DFT results

Task: estimate the DFT (r2SCAN) result for Ta7Nb5 in Immm, #71.
Answer: formation energy 0.0 eV/atom

Task: estimate the DFT (r2SCAN) result for Sc5Zr4Zn in P4/mmm, #123.
Answer: mean Bader basin volume (Sc) 14.5 Å³, mean Bader basin volume (Zr) 32.3 Å³ and mean Bader basin volume (Zn) 25.6 Å³

Task: estimate the r2SCAN+U result for Ra2Cu2CmNbO8 in P4/mmm, #123.
Answer: net moment 0.00 μB per formula unit

Q: What does DFT (r2SCAN) give for Li4Pt3Si in R32, #155?
A: The resistivity times mean free path along worst axis is 26.8 ×10⁻¹⁶ Ω m².

In experiments on HgSe (F-43m), the shear modulus is 14.8 GPa (isotropic average of measured elastic constants), the Poisson's ratio is 0.361 (isotropic average of measured elastic constants) and the density is 8.25 g/cm³ (300 K). In experiments on HgSe (zinc blende, F-43m), the bulk modulus is 51.6 GPa (high-pressure elastic constant measurement).
Q: What does r2SCAN+rVV10 give for cinnabar-type HgSe in P3221?
A: The shear modulus is 14.1 GPa, the Young's modulus is 35.8 GPa, the Poisson ratio is 0.27, the density is 8.89 g/cm³, the hydrostatic bulk modulus is 25.1 GPa and the universal anisotropy index is 2.3.

Task: estimate the DFT (r2SCAN) result for CaNiAl3 in P21/m, #11.
Answer: volume 18 Å³/atom

Q: What does DFT (r2SCAN) give for CaY5Mg6 in Immm?
A: The shear modulus is 25.1 GPa, the Young's modulus is 62.5 GPa, the Poisson ratio is 0.25, the density is 3.08 g/cm³, the hydrostatic bulk modulus is 41.0 GPa and the universal anisotropy index is 2.5.

Q: What does DFT (r2SCAN) give for SrRuF6 in C2, #5?
A: The Curie Weiss temperature is -3.1 K.